At the DFT (r2SCAN) level, Hf2Al3Ge3 in P-4m2 shows a theoretical density of 8.02 g/cm^3, a decomposition energy (negative if stable) of 77 meV atom⁻¹ and a density of states at the Fermi level of 0.40 per eV per atom.
According to hybrid DFT (HSE06), PbHoF5 in C2/c, #15 (remark: 4f levels left out) has a theoretical band gap of 6.56 eV.
At the DFT (r2SCAN) level, IrPt3Zn4 in I4/mmm, #139 shows a volume per atom of 13.9 Å3/atom.
According to r2SCAN+U, Rb2GeO3 in P-1, #2 has a formation energy from the elements of -1.90 eV/atom.
At the DFT (r2SCAN) level, Hf2Pd2AlBi in I-42d, #122 shows a formation energy from the elements of -0.63 eV/atom.
At the hybrid DFT (HSE06) level, RbMo3S3 in P63/m shows a theoretical band gap of 0.00 eV.
According to DFT (r2SCAN), ScIn2Sn2 in Cmmm, #65 has a theoretical band gap of 0.00 eV.
At the r2SCANh level, chalcopyrite BeSiN2 in I-42d shows a formation energy from the elements of -1.42 eV/atom.
At the DFT (r2SCAN) level, Hf4Sb2H in I4/mmm, #139 shows an incompressibility of 125 GPa.
At the DFT (r2SCAN) level, Ba2CuO2Cl in R-3m, #166 shows a theoretical density of 4.48 g/cm^3, a decomposition energy (negative if stable) of -39 meV atom⁻¹ and a cohesive energy per atom of 4.85 eV/atom.
At the DFT (r2SCAN) level, CuCrHfS4 in Imma, #74 shows a formation energy from the elements of -1.25 eV/atom.
At the DFT (r2SCAN) level, Na6NbPS8 in F-43m, #216 shows a volume per atom of 40.1 Å3/atom.
At the DFT (r2SCAN) level, NaHSe in Ama2 shows a theoretical density of 2.27 g/cm^3, a decomposition energy (negative if stable) of 6 meV atom⁻¹ and a cohesive energy per atom of 2.68 eV/atom.
According to DFT (r2SCAN), ThNiP2 in P4/nmm, #129 has a formation energy from the elements of -1.10 eV/atom.
At the r2SCAN+U level, Li4Ni3Fe4O11 in Imm2, #44 shows a net magnetic moment μ of 0.00 μ_B/atom.
According to DFT (r2SCAN), Y2ZrO5 in P2_1/m, #11 has a net magnetic moment μ of 0.00 μ_B/atom.
At the DFT (r2SCAN) level, SrGa2 in P6/mmm, #191 shows a volume per atom of 25.7 Å3/atom.
According to r2SCAN0, BaF2 in P4/nmm, #129 has a net magnetic moment μ of 0.00 μ_B/atom.
At the DFT-PBE level, U2Ru3Si in R-3m, #166 shows a net magnetic moment μ of 0.21 μ_B/atom.
As measured, CuFe2O4 (spinel) has a density of 5.42 g/cm³ (293 K). According to DFT (r2SCAN), CuFe2O4 in Cm, #8 has a theoretical density of 5.42 g/cm^3, a decomposition energy (negative if stable) of 79 meV atom⁻¹, a cohesive energy per atom of 4.86 eV/atom and a density of states at the Fermi level of 0.14 per eV per atom.
Experiment gives CsAgCl2 (Cmcm) an optical gap of 4.38 eV (powder, indirect, microcrystals grown with NaCl additive (Na/Ag = 0.5), Tauc plot). According to hybrid DFT (HSE06), CsAgCl2 in P4/nmm has a theoretical band gap of 3.70 eV.
When AuTl2 (I4/mcm) is measured, the volume is 24.60 Å³/atom (diffraction). According to DFT (r2SCAN), AuTl2 in Pnma has a volume per atom of 26.8 Å3/atom.
According to DFT (r2SCAN), Li4Mg4Sn3 in P-3m1 has a volume per atom of 20.4 Å3/atom.
At the DFT (r2SCAN) level, CeZn5 in P6/mmm, #191 shows an absolute spin polarisation at the Fermi level of 0.0 %.